Q: What does DFT-PBEsol give for body-centered cubic rubidium?
A: The volume is 86 Å³/atom.
In the lab, it shows a volume of 88.14 Å³/atom (77 K, diffraction).